Simulation summary

Compound, Space group, System, Functional, Average volume per atom [A^3/atom], measured
Ga6AlAs7, I-4m2, -, DFT (r2SCAN), 22.8, -
MnP2, Pnnm, -, DFT (r2SCAN), 13.6, -
HgThMoSe6, P21, -, r²SCAN+rVV10, 25.4, -
Ru2CuSn, Fm-3m, -, DFT (r2SCAN), 14.7, -
Ba3Re2O7, Cmcm, -, hybrid DFT (HSE06), 14.5, -
Mn3Ni, I4/mmm, -, DFT (r2SCAN), 12.9, -
Cr2Cu5Ga3, P4/nmm, -, DFT (r2SCAN), 13.0, -
Nd2Se3, Pnma, no spin, DFT (r2SCAN), 26.9, -
Ti7Ni4SiB12, Pmmm, -, DFT (r2SCAN), 9.3, -
Cu2InGaS4, I-42m, -, DFT (r2SCAN), 19.8, -
La2ZnNiS6, P4/mnc, -, r²SCAN+rVV10, 19.7, -
Rh2WO6, P-31m, -, r²SCANh, 10.3, -
CaVSi2O6, C2/c, -, r²SCAN+U, 11.3, -
ZrO2, Pbca, -, DFT (r2SCAN), 13.3, ZrO2 (P21/c): volume 11.74 Å³/atom (diffraction)
WBi, Pmma, -, r²SCAN+rVV10, 24.7, -
Ba2MgIrO6, Fm-3m, -, DFT (r2SCAN), 13.2, -
Ir2SiO7, I41/a, -, r²SCAN+rVV10, 13.4, -
Ba3YN3, P2_1/m, -, DFT (r2SCAN), 23.5, -
CsBaSi2NH6F22, P1, -, DFT (r2SCAN), 14.4, -
ErYO2(SeO4), C2/c, -, r²SCAN+rVV10, 12.4, -
Ti4Ru3Cu3, R-3m, -, DFT (r2SCAN), 14.5, -
MgAl10O16, R3m, -, DFT (r2SCAN), 9.3, -
TiNiGe, R3m, -, DFT (r2SCAN), 14.5, -
InTaO2, P-1, -, DFT (r2SCAN), 15.9, -